{"formula": "MgZn₂O₃(010) slab", "sg": "Imm2, orthorhombic", "case": "14.5-Å-thick slab", "xc": "HSE06@PBE", "VBM depth below vacuum [eV]": 7.6}
{"formula": "GaPO₄ (gallium(III) phosphate)", "sg": "I4̄, tetragonal", "case": "(100) face, 9.9-Å-thick slab", "xc": "PBE", "VBM depth below vacuum [eV]": 8.5}
{"formula": "In3P2Sb", "sg": "Imm2", "case": "(010) surface, 12.9 Å film", "xc": "HSE06", "VBM depth below vacuum [eV]": 5.0}
{"formula": "baddeleyite-type titanium(IV) oxide(001) slab", "sg": "P2₁/c, monoclinic", "case": "7.5-Å-thick slab", "expt.": "TiO2 (P42/mnm): ionisation energy = 7.36 eV (single crystal, (001) face, photoelectron spectroscopy)", "xc": "WC", "VBM depth below vacuum [eV]": 7.6}
{"formula": "MgCdZnTe3", "sg": "P63mc", "case": "(10-10) surface, 7.7 Å film", "xc": "PBEsol", "VBM depth below vacuum [eV]": 5.4}
{"formula": "TiGe₂O₆(001) slab", "sg": "C2, monoclinic", "case": "11.6-Å-thick slab", "xc": "LDA", "VBM depth below vacuum [eV]": 8.6}
{"formula": "In₂AlP₂As(112̄0) slab", "sg": "P3m1, trigonal", "case": "8.3-Å-thick slab", "xc": "PBE", "VBM depth below vacuum [eV]": 5.3}
{"formula": "Hf₂TiS₆", "sg": "C2/m, monoclinic", "case": "two-dimensional crystal, 1-layer-thick film", "xc": "r2SCAN+D3(BJ)", "VBM depth below vacuum [eV]": 6.5}
{"formula": "alpha-magnesium dihydride(001) slab", "case": "15.0-Å-thick slab", "xc": "PBE+D3", "VBM depth below vacuum [eV]": 5.2}
{"formula": "ordered AlP₀.₈As₀.₂(100) slab", "sg": "I4̄, tetragonal", "case": "17.6-Å-thick slab", "xc": "LDA", "VBM depth below vacuum [eV]": 5.1}
{"formula": "ordered Zr₀.₅Ti₀.₅O₂(010) slab", "sg": "Pc, monoclinic", "case": "5.0-Å-thick slab", "xc": "PBEsol", "VBM depth below vacuum [eV]": 7.7}
{"formula": "Mg2SiO4", "sg": "Pbam", "case": "(010) surface, 8.8 Å film", "xc": "PBEsol", "VBM depth below vacuum [eV]": 5.9}
{"formula": "BiInSe₃", "sg": "R3m, rhombohedral", "case": "two-dimensional crystal, N = 3 layers", "xc": "PBE+D3(BJ)", "remark": "doubtful", "VBM depth below vacuum [eV]": 6.0}
{"formula": "In₃PAs₂(112̄0) slab", "sg": "P3m1, trigonal", "case": "6.4-Å-thick slab", "xc": "PBEsol", "VBM depth below vacuum [eV]": 5.0}
{"formula": "delta-GaSe", "sg": "P63mc", "case": "sheet, 3 layers", "expt.": "GaSe (phase not stated): ionisation energy = 5.4 eV", "xc": "PBEsol+D3(BJ)", "VBM depth below vacuum [eV]": 5.2}
{"formula": "ZrTiN₂O(010) slab", "sg": "Cc, monoclinic", "case": "8.1-Å-thick slab", "xc": "PBE", "VBM depth below vacuum [eV]": 5.7}